According to PW91, a neutral P-on-Sb antisite in Al₃PSb₂ (Cm) (supercell of 30 atoms) has a calculated largest gap near E_F of 1.021 eV and a calculated gap between the highest occupied and lowest unoccupied levels of 1.021 eV.

At the DFT (LDA) level, a sheet of GeSb2Se2Te2 shows a calculated largest gap near E_F of 0.349 eV and a calculated gap between the highest occupied and lowest unoccupied levels of 0.349 eV.

At the HSEsol level, a Sb-on-Ti substitution in Ti₂SnO₆ (C2) (substituted fraction x = 1/8) shows a calculated largest gap near E_F of 3.002 eV, a calculated gap between the highest occupied and lowest unoccupied levels of 1.187 eV, a net spin magnetization integrated over the cell of 1 μ_B and a highest spin moment of any atom of 0.161 μ_B.

At the DFT-HSE06 level, BiSnSbTe₄ (R3m) shows a calculated largest gap near E_F of 0.490 eV and a calculated gap between the highest occupied and lowest unoccupied levels of 0.490 eV.

According to mBJ, a neutral Li interstitial in silicon (P1̄) (supercell of 32 atoms) has a calculated largest gap near E_F of 0.729 eV and a calculated gap between the highest occupied and lowest unoccupied levels of 0.000 eV. Measurements on undoped Si (diamond structure, Fd-3m) find a band gap of 1.1 eV (0 K).

According to mBJ, a Ta-on-Sn substitution (site 2 of 2) in Sn₃GeO₈ (Immm) (substituted fraction x = 1/6) has a calculated largest gap near E_F of 2.242 eV and a calculated gap between the highest occupied and lowest unoccupied levels of 0.000 eV.

At the HSE06@PBE level, Cs₂Te₃ (Cc) shows a calculated largest gap near E_F of 1.054 eV and a calculated gap between the highest occupied and lowest unoccupied levels of 1.054 eV.

At the DFT-HSE06 level, a neutral missing Al atom (site 2 of 4) in Al₄As₃Sb (Cm) (+1.2% biaxial epitaxial strain on (101̄0) (ordered-phase indexing), 32-atom simulation cell) (remark: doubtful: the moment doesn't fit the electron count, so bands are partly filled on this k-mesh) shows a calculated largest gap near E_F of 0.726 eV, a calculated gap between the highest occupied and lowest unoccupied levels of 0.000 eV, a net spin magnetization integrated over the cell of 2 μ_B and a highest spin moment of any atom of 0.270 μ_B.

At the DFT-HSE06 level, a Sn-on-Al substitution in AlGa₂ScN₄ (P3m1) (substituted fraction x = 1/4) shows a calculated largest gap near E_F of 2.708 eV and a calculated gap between the highest occupied and lowest unoccupied levels of 0.000 eV.

At the HSE06@PBE level, a S-on-Se substitution (next to 2 Hg and 2 Zn) in HgZn₂MgSe₄ (Pmm2) (substituted fraction x = 1/16) shows a calculated largest gap near E_F of 1.577 eV and a calculated gap between the highest occupied and lowest unoccupied levels of 1.577 eV.

At the HSE06@PBE level, a sheet of Ge2Sb4Se3Te5 shows a calculated largest gap near E_F of 1.017 eV and a calculated gap between the highest occupied and lowest unoccupied levels of 1.017 eV.

At the DFT-PBEsol level, an In-on-Al substitution in rock salt aluminum nitride (substituted fraction x = 1/27) shows a calculated largest gap near E_F of 4.305 eV and a calculated gap between the highest occupied and lowest unoccupied levels of 4.305 eV. As measured, undoped AlN (wurtzite, P63mc) has a band gap of 6.23 eV (direct).

According to PBE0, Sn₄S₅Se₃ (P3m1) has a calculated largest gap near E_F of 1.649 eV and a calculated gap between the highest occupied and lowest unoccupied levels of 1.649 eV. Measurements on SnS1.25Se0.75 (alloy, P-3m1) find an optical gap of 1.71 eV (300 K, piezoreflectance).

According to TPSS, a neutral H interstitial in Cd₄S₃Se (P3m1) (supercell of 32 atoms) has a calculated largest gap near E_F of 0.884 eV and a calculated gap between the highest occupied and lowest unoccupied levels of 0.000 eV.

According to HSE06@PBE, a neutral Te-on-Se antisite (site 3 of 4) in WSeTe (P3m1) (36-atom cell) has a calculated largest gap near E_F of 0.992 eV and a calculated gap between the highest occupied and lowest unoccupied levels of 0.992 eV.

At the DFT-PBE level, a neutral missing Na atom (next to 3 Cl and 3 I) in Na₃ClI₂ (P3̄m1) (supercell of 24 atoms) (remark: doubtful: the moment doesn't fit the electron count, so bands are partly filled on this k-mesh) shows a calculated largest gap near E_F of 3.493 eV and a calculated gap between the highest occupied and lowest unoccupied levels of 0.000 eV.

According to LAK, Ge2Si3 (C2/m) has a calculated largest gap near E_F of 1.031 eV and a calculated gap between the highest occupied and lowest unoccupied levels of 1.031 eV.

At the BLYP level, a neutral missing As atom in Al₄P₃As (Amm2) (32-atom supercell at -1% (001) epitaxial strain) shows a calculated largest gap near E_F of 0.840 eV and a calculated gap between the highest occupied and lowest unoccupied levels of 0.034 eV.

According to HSE06@PBE, AlGa₃N₄ (Cmm2) (biaxially strained by +1% in the (110) plane) has a calculated largest gap near E_F of 3.654 eV and a calculated gap between the highest occupied and lowest unoccupied levels of 3.654 eV. In experiments on Al0.25Ga0.75N (alloy, amorphous), the optical gap is 4.1 eV (film, from transmission cutoff near 300 nm, UV-visible transmission).

At the DFT-r2SCAN level, a neutral missing Se atom (site 2 of 3) in Mg₄Se₃Te (P3m1) (supercell of 32 atoms) shows a calculated largest gap near E_F of 1.681 eV and a calculated gap between the highest occupied and lowest unoccupied levels of 1.681 eV.

At the DFT-r2SCAN level, a neutral Sr vacancy in cubic SrTiO3 (Pm-3m) (35-atom cell) shows a calculated largest gap near E_F of 2.229 eV and a calculated gap between the highest occupied and lowest unoccupied levels of 0.000 eV. In experiments on undoped SrTiO3 (cubic perovskite, Pm-3m), the band gap is 3.2 eV.

According to PBE0@PBE, Al₂CS (R3m) (at a (0001) biaxial strain of -2%, indices referred to the ordered structure's axes) has a calculated largest gap near E_F of 2.279 eV and a calculated gap between the highest occupied and lowest unoccupied levels of 2.279 eV.

At the HSE06+D3(BJ) level, 1T-hafnium disulphide (P3̄m1) shows a calculated largest gap near E_F of 1.642 eV and a calculated gap between the highest occupied and lowest unoccupied levels of 1.642 eV. In the lab, HfS2 (P-3m1) shows a band gap of 1.96 eV (indirect).

According to r2SCAN+rVV10, a Hf-on-Sc substitution (site 2 of 3) in AlSc₂N₃ (P2/m) (substituted fraction x = 1/8) has a calculated largest gap near E_F of 0.734 eV and a calculated gap between the highest occupied and lowest unoccupied levels of 0.000 eV.